According to r2SCAN with spin-orbit coupling, sphalerite-type CdTe (at the r2SCAN+rVV10 geometry) (remark: by independent particles and with the shift to HSE06's gap, at long wavelengths) has a refraction index of 2.69 and a Δn of 0.000. As measured, CdTe (F-43m) has a refractive index of 2.7 (zincblende, 298 K).
According to r2SCAN+D3, 312 MAX phase Ti3GeC2 has a V/N of 12.1 Å3/atom.
According to HSEsol, CsYTe3O8 (space group R-3) has a V/N of 16.8 Å3/atom. Measurements on it find a volume of 17.48 Å³/atom (298 K, diffraction).
According to SCAN, orthorhombic SnSe (space group Pnma) has a bulk elastic modulus of 28 GPa. As measured, it has a bulk modulus of 31.1 GPa (alpha-SnSe, GeS type, orthorhombic Pnma, synchrotron powder XRD in DAC).